Calculated properties

crystal; space group; case; method; remark; volume [Å^3/atom]; expt.
NbW2Mo2 intermetallic; Cm; ε_biax = +2.4% in the (001) plane; DFT (PBE); -; 16.8; -
WSTe; R3m; ε_biax = +0.5% in the (0001) plane; PET-OMat-S+D3(BJ) (machine-learned potential); -; 20.8; -
CaBaSn2O6; P4/mmm; -; DFT (PBE); -; 14.1; -
GaAlNP; Cm; ε_biax = -3% in the (010) plane; DFT (PBEsol); -; 14.4; -
PtNi3GeSi3; Pm; -; DFT (PBEsol); -; 13.0; -
hafnium zirconium nitride (Hf4ZrN5); I4/mmm; ε_biax = -2% in the (001) plane; DFT (PBEsol); -; 11.1; -
Ga2AlP3; P3m1; P3m1 order with 33% unlike pairs; GFN1-xTB (tight binding); -; 22.1; -
hexagonal La2O3; P-3m1; ε_biax = -0.75% in the (10-10) plane; r2SCAN+D4; -; 16.1; unstrained La2O3 (Ia-3): volume = 18.62 Å³/atom (diffraction)
europium nickel arsenide (EuNi2As2); I4/mmm; ε_biax = +0.8% in the (001) plane; DFT (PBE); -; 17.2; -
ZrHfSiO6; P2; at a pressure of 1.5 GPa; DFT (PBEsol); -; 20.4; -
Cr3P; I-4; -; MACE-MPA-0 (machine-learned potential); doubtful; 11.2; -
tungsten tantalum sulfide (WTaS4); P2/m; -; PBE+D3(BJ); -; 17.9; -
potassium sodium magnesium arsenide (KNaMg2As2); P4mm; ε_biax = +1.5% in the (100) plane; DFT (PBE); -; 26.3; -
indium oxide (In2O3); C2/m; -; DFT (PBE); -; 13.8; In2O3 (R-3c): volume = 12.61 Å³/atom (diffraction)
ThCr2Si2-type BaCu2S2; -; +2% axial strain in the [100] direction; PBE+D3; -; 19.3; unstrained BaCu2S2 (Pnma): volume = 19.67 Å³/atom (diffraction)
calcium titanium tin oxide (Ca3Ti2SnO9); P4/mmm; -; optB88-vdW; -; 12.3; -